Simulation summary

tin lead silicide Sn2Pb7Si (R3m, rhombohedral) / MACE-MPA-0 (machine-learned potential) / isotropic shear modulus μ (Hill approximation): 7.23 GPa / aggregate Young's modulus Y (VRH): 20.09 GPa / c11: 41.31 GPa / c12: 25.48 GPa / c13: 24.02 GPa / c33: 42.44 GPa
InNbO4 (P-4m2), at 4 GPa / r2SCAN meta-GGA / hole conductivity effective mass (directional harmonic mean): 1.504 m_0
copper gallium selenide CuGaSe2 (P4/mmm, tetragonal), ε_[001] = -1.5%, uniaxial / GGA-PBE / DOS near E_F (about ±0.2 eV): 0.395 states/eV per atom / average Fermi velocity: 7.537 10⁵ m/s
ordered BaSe0.5S0.5 (P4/mmm, tetragonal), biaxially strained by +3.6% in the (001) plane, cell otherwise fixed / GW (G0W0 from LDA) / calculated direct band gap: 3.234 eV
NbSnSSe3 (P3m1) / r²SCAN+rVV10 / DOS near E_F (about ±0.4 eV): 0.492 states/eV per atom
HfSTe, freestanding sheet / GGA-PBEsol (remark: doubtful) / work function: 4.79 eV
zinc-blende GaP (F-43m, cubic) / HSE06@PBE / calculated direct band gap: 2.436 eV [measured: smallest direct gap 2.9 eV (0 K)]
InSb (P4/mmm) / GGA-PBEsol (remark: without LO-TO splitting) / highest-frequency Γ mode without LO–TO splitting: 83 1/cm [measured: InSb (zinc blende, F-43m): highest zone-centre phonon 180 cm⁻¹ (Raman spectroscopy)]
yttrium indium gallium nitride Y6InGaN8 (C2/m, monoclinic), ε_[010] = -1.6%, uniaxial / DFT-LDA / hole conductivity effective mass (directional harmonic mean): 0.454 m_0 / E(ε) − E(0): 2.763 meV atom⁻¹ / uniaxial stress σ (positive in tension): -4.197 GPa
Ruddlesden–Popper Li2SrNb2O7 (Cmcm, orthorhombic), +1.5% (001) biaxial strain / PET-OMat-S (machine-learned potential) / E(ε) − E(0): 3.618 meV atom⁻¹ / half-trace of the in-plane stress tensor (compression negative): 3.044 GPa
IrPtSi2 (P21/m) / MACE-MPA-0 (machine-learned potential) / V/N: 14.9 A^3/atom
WTaAg2 intermetallic (Imm2, orthorhombic), under 3 GPa pressure / GGA-PBEsol / maximum distance from Ag to its first-shell neighbors: 3.326 Å / volumetric strain: -1.743 %